How well do first-principles methods describe C8H9NO6 (Pc)?

Volume
- calculated, r²SCAN+rVV10: 8.86 Å³/atom
- measured: 9.46 Å³/atom (298 K, diffraction)
- measured: 10.14 Å³/atom (298 K, diffraction)